compound & space group & theory & mean atomic volume [A^3/atom] & lab value \\
\hline
NaP$_{4}$N$_{7}$ & #31 & r2SCAN meta-GGA & 11.5 & - \\
NiV$_{2}$N$_{2}$H$_{6}$O$_{6}$ & #62 & r2SCAN+U & 10.9 & - \\
Al$_{2}$CoZr$_{3}$Hf$_{3}$ & #189 & r2SCAN meta-GGA & 19.8 & - \\
TlNpNbO6 & P-31c & r2SCAN meta-GGA & 17.6 & - \\
Y2MnAg & P4/mmm & r2SCAN meta-GGA & 23.8 & - \\
Cu$_{3}$K$_{2}$RbSb$_{2}$ & #166 & r2SCAN+rVV10 & 28.1 & - \\
C6H8O4 & P1 & r2SCAN+rVV10 & 8.5 & volume 9.21 Å³/atom (293 K, diffraction) \\
C$_{4}$H$_{14}$F$_{4}$N$_{2}$O$_{2}$V & #2 & r2SCAN+rVV10 & 7.5 & volume 8.00 Å³/atom (125 K, diffraction) \\
InAuTi$_{4}$C$_{2}$ & #187 & r2SCAN meta-GGA & 14.4 & - \\
YScHf2As4 & P2/m & r2SCAN meta-GGA & 21.0 & - \\
In$_{3}$La$_{2}$Sr$_{2}$ & #166 & r2SCAN meta-GGA & 35.9 & - \\
GaKPo$_{2}$ & #140 & r2SCAN+rVV10 & 33.7 & - \\
InBrCl$_{2}$ & #2 & r2SCAN+rVV10 & 27.9 & - \\
MoCrK$_{2}$N$_{4}$ & #1 & r2SCAN meta-GGA & 16.6 & - \\
ZnRhHo & #62 & r2SCAN meta-GGA & 18.3 & - \\
YNiO3 & R-3c & r2SCAN+U & 10.5 & - \\